- Rb2GeBr4 in I4/mmm, #139: GGA-PBEsol average volume per atom 35.9 Å³ per atom
- In2Ga5PSb6 in R3m, +1.2% uniaxial strain along [0001]: r²SCAN a 4.347 Å, lattice parameter c 75.90 Å, density 5.373 g/cm^3, mean nearest-neighbour distance 2.640 Å, shortest center-to-vertex distance in the In coordination polyhedron 2.759 Å, maximum first-shell In–neighbour separation r_max 2.841 Å
- ordered Cr4In0.5Ga0.5 in P4/m, #83, under +3% shear between [110] and [001]: GGA-PBEsol DOS near E_F (about ±0.2 eV) 0.265 states/eV per atom, largest single-site spin moment (m_max) 1.143 Bohr magnetons, strain energy 4.395 meV/atom, shear stress σ_s 3.726 GPa
- GeAs2Te4 in R-3m, #166, R-3m chemical order, 20% hetero-pairs: vdW-DF2 DOS near E_F (about ±0.4 eV) 0.190 states/eV per atom
- BiSbO4 in I41/amd, #141, cell parameters taken from BiVO4: PET-MAD-S 1.6 (machine-learned potential) bulk modulus B 194 GPa
- K2TeBrCl5 in I4mm, #107, -1.2% uniaxial strain parallel to [100]: r²SCAN average volume per atom 30.1 Å³ per atom
- SrHg5P4 in P-3m1: GGA-PBEsol average volume per atom 22.6 Å³ per atom
- Mn6GaSn in P4/mmm, #123: GGA-PBEsol (remark: not the ground state; doubtful) arithmetic mean of the Voigt and Reuss shear moduli 72.76 GPa, VRH Young's modulus 186.2 GPa, single-crystal elastic constant C11 191.3 GPa, single-crystal elastic constant C12 112.2 GPa, single-crystal elastic constant C13 119.2 GPa, single-crystal elastic constant C33 184.8 GPa
- AuGa2PSe2 in I-4m2, on the lattice of AgGa2PSe2: r²SCAN median optical transition energy E_med 3.829 eV
- C4H10N2O4 in P212121, #19: HSE06+D3 computed band gap 6.62 eV [experiment: optical gap 5.1 eV (single crystal, UV-vis absorbance and diffuse reflectance edge)]
- Fe2PdAlC in P4/mmm, #123: PET-OMat-S (machine-learned potential) heat of formation -0.10 eV atom⁻¹
- SiSe2 in Ibam, #72, external pressure of 6 GPa: vdW-DF2 computed band gap 1.36 eV [experiment: SiSe2 (phase not stated) at ambient pressure: band gap 2.4 eV]
- In2Ga4SeS5 in Cm, #8, under +1.8% shear between [010] and [100]: r2SCAN+D3(BJ) mean nearest-neighbour distance 2.387 Å, shortest center-to-vertex distance in the In coordination polyhedron 2.492 Å, maximum first-shell In–neighbour separation r_max 2.604 Å
- NiAs-type NbS, starting from the NiAs-type structure: HSE (remark: doubtful: it includes the strain energy of another functional's geometry) heat of formation -1.07 eV atom⁻¹
- Nb3TeI7 in P3m1, #156, -0.8% uniaxial strain parallel to [11-20]: rev-vdW-DF2 (remark: doubtful) directionally averaged hole effective mass (harmonic mean) 2.209 m_e
- Sc3CoCu2 in P4/mmm, #123: vdW-DF-C09 DOS near E_F (about ±0.2 eV) 0.733 states/eV per atom, largest single-site spin moment (m_max) 0.447 Bohr magnetons